[GGA-PBE] ordered TiSi0.5Ge1.5 in No. 156: heat of formation = 0.4 eV atom⁻¹
[GGA-PBEsol] ordered CoGe0.5Si0.5 in No. 4: shortest Si nearest-neighbour distance = 2.304 angstrom, d_max from Si to its first coordination shell = 2.805 angstrom
[r2SCAN meta-GGA] KHF2 in No. 140, -0.75% uniaxial strain along [100]: calculated electronic band gap = 8.4 eV
[GGA-PBE] CoNi3Ge2Si2 in No. 6: unit-cell parameter a = 5.311 angstrom, unit-cell edge length b = 3.315 angstrom, c = 5.837 angstrom, theoretical density = 7.053 g/cc, average nearest-neighbor distance = 2.313 angstrom, β angle of the conventional unit cell = 90.17 deg
[GGA-PBE] Zr2HfSnTe8, sheet, +1.6% biaxial strain in its plane: average nearest-neighbor distance = 2.915 angstrom, height difference Δz between the highest and lowest atoms = 3.518 angstrom, shortest Sn nearest-neighbour distance = 3.052 angstrom, d_max from Sn to its first coordination shell = 3.069 angstrom
[GW (G₀W₀@LDA)] rock-salt NaI, +2.4% biaxial strain in the (001) plane, other dimensions held: calculated electronic band gap = 5.5 eV; vs expt.: unstrained NaI (rock salt, Fm-3m): band gap = 5.9 eV (mostly low-temperature values)
[Stillinger-Weber (force field)] Zn2STe in R3m, -0.8% biaxial strain in the (0001) plane (remark: without LO-TO splitting): top zone-centre optical mode = 424 cm^-1
[GGA-PBEsol] EuScMn4P4 in No. 10, +0.8% uniaxial strain along [010]: V/N = 15 Å³ per atom
[GGA-PBEsol] AlGe2TaO6 in No. 225, at 4 GPa: V/N = 11 Å³ per atom
[PET-OMat-S (machine-learned potential)] damiaoite (PtIn2): V/N = 23 Å³ per atom; vs expt.: volume = 21.48 Å³/atom (diffraction)
[PET-MAD-S 1.6 (machine-learned potential)] AgBeSb in No. 186: G_VRH = 17.82 GPa, VRH-averaged elastic modulus E = 48.30 GPa, elastic stiffness c11 = 92.28 GPa, elastic stiffness c12 = 67.88 GPa, elastic stiffness c13 = 23.78 GPa, elastic stiffness c33 = 92.26 GPa
[GGA-PBE] LuCoGa5 in No. 123: theoretical density = 8.134 g/cc, average nearest-neighbor distance = 2.606 angstrom, unit-cell parameter a = 4.197 angstrom, c = 6.752 angstrom, average Lu-site bond length (12 nearest neighbors) = 2.959 angstrom; vs expt.: a = 4.184, c = 6.718 Å (HoCoGa5-type tetragonal, single crystal)
[GGA-PBE] InCuO in No. 28: calculated electronic band gap = 0.0 eV
[rSCAN] GeBiSbTe4 in No. 119: V/N = 33 Å³ per atom
[r2SCAN meta-GGA] ordered Ta0.5Nb0.5C in No. 227: mean density of states in a window of roughly ±0.4 eV centred on EF = 0.316 states/eV per atom
[PET-OMAD-S (machine-learned potential)] PbI2, two-dimensional (2D) nanosheet: mean 2D Young's modulus = 10.30 N/m
[GGA-PBE] GeSi2O6 in No. 21, +0.8% uniaxial strain along [001] (remark: doubtful: the differences between the cells may be largely numerical noise or rounding): CBM effective mass = 0.54 m_e
[SevenNet-l3i5 (machine-learned potential)] ordered W0.5Mo0.5 in No. 65: V/N = 16 Å³ per atom
[PET-MAD-S 1.6 (machine-learned potential)] BAlAsSb in No. 25: G_VRH = 48.80 GPa, VRH-averaged elastic modulus E = 120.6 GPa, VRH Poisson's ratio = 0.236, calculated Vickers hardness (empirical relation) = 7.369 GPa, longitudinal wave velocity of the polycrystalline aggregate = 5.468 km s⁻¹, isotropic aggregate VS = 3.216 km s⁻¹
[GFN1-xTB (tight binding)] WSSe in No. 8: mh* (harmonic average over directions) = 0.641 m_e
[GGA-PBEsol] wurtzite MgTe in P63mc: G_VRH = 11.10 GPa, VRH-averaged elastic modulus E = 30.25 GPa, elastic stiffness c11 = 52.49 GPa, elastic stiffness c12 = 30.89 GPa, elastic stiffness c13 = 26.47 GPa
[GFN1-xTB (tight binding)] ordered In0.5Ga0.375Al0.125N in No. 6 (remark: without LO-TO splitting): top zone-centre optical mode = 510 cm^-1
[vdW-DF-C09] 1T-VS2, on the lattice of TaS2: lowest zone-center optical phonon frequency (negative if imaginary) = 87.78 cm^-1
[HSE03] Cs2PbGeCl6 in No. 123: calculated smallest direct gap = 1.890 eV
[GGA-PBE] MnFeC2O6 in R-3, +3% biaxial strain in the (0001) plane: net magnetization = 0.1 μB per atom
[SevenNet-l3i5 (machine-learned potential)] TiMnGa2 in No. 65: G_VRH = 40.43 GPa, VRH-averaged elastic modulus E = 106.8 GPa, VRH Poisson's ratio = 0.320, longitudinal wave velocity of the polycrystalline aggregate = 4.680 km s⁻¹, isotropic aggregate VS = 2.406 km s⁻¹, θD from elastic constants = 329.7 K
[r2SCAN meta-GGA] HfWO5 in No. 6, +2.4% shear strain between [010] and [001]: average nearest-neighbor distance = 1.889 angstrom, shortest O nearest-neighbour distance = 1.758 angstrom, d_max from O to its first coordination shell = 2.113 angstrom
[SevenNet-l3i5 (machine-learned potential)] matlockite-type PbFBr: V/N = 25 Å³ per atom; vs expt.: volume = 22.10 Å³/atom (diffraction)
[GGA-PBEsol] Li2MgPb in Fm-3m: V/N = 19 Å³ per atom; vs expt.: volume = 19.49 Å³/atom (diffraction)
[rev-vdW-DF2] CdCoCl4 in C2/m, +1.2% biaxial strain in the (100) plane: net magnetization = 0.5 μB per atom
[PET-OMat-S (machine-learned potential)] Co2NiSi6 in No. 164, -1.5% biaxial strain in the (0001) plane: ΔE vs. the undeformed cell = 4.906 meV/atom, average in-plane stress (tensile positive) = -4.009 GPa
[GGA-PBEsol] Mg4SSeTe2 in P-42m, +1% biaxial strain in the (001) plane: static dielectric constant κ = 8